crystal & symmetry & system & observed & functional & result \\
\hline
chalcopyrite CuInSe2 & - & - & band gap 1.04 eV (chalcopyrite, single crystal, 300 K, spectroscopic ellipsometry) & HSE & calculated smallest direct gap 0.852 eV \\
lead zinc oxide PbZnO2 & No. 62 & 8 GPa & - & HSE & calculated smallest direct gap 2.802 eV \\
thallium niobium oxide TlNbO4 & No. 30 & - & - & r2SCAN+D3(BJ)-ATM & calculated smallest direct gap 2.540 eV \\
ZnAl2O4 spinel & - & -0.75% uniaxial deformation along [111] & - & HSE & calculated smallest direct gap 5.977 eV \\
In4SnO8 & C2/m & - & - & HSE & calculated smallest direct gap 2.779 eV \\
beryllium magnesium tin phosphide BeMgSn2P4 & No. 121 & - & - & HSE & calculated smallest direct gap 1.630 eV; hole mass (harmonic mean over directions) 0.266 m_e \\
Zn7S2Se2Te3 & No. 160 & - & - & HSE & calculated smallest direct gap 1.275 eV; hole mass (harmonic mean over directions) 0.330 m_e \\
vacancy-ordered double perovskite Cs2SnBr6 & Fm-3m & - & - & DFT-LDA & calculated smallest direct gap 1.231 eV \\
zinc sulfide ZnS & No. 186 & 10 GPa & ZnS (zinc blende, F-43m) at ambient pressure: band gap 3.68 eV (direct, bulk) & r2SCAN0 & calculated smallest direct gap 4.916 eV \\
yttrium scandium indium nitride YSc2InN4 & No. 99 & under biaxial strain of +2.25% in the (001) plane & - & HSE & calculated smallest direct gap 1.484 eV \\
Y2CF2 & No. 164 & - & - & PBE0 & calculated smallest direct gap 2.844 eV \\
Zn5SSe3Te & No. 44 & - & - & HSE & calculated smallest direct gap 2.104 eV \\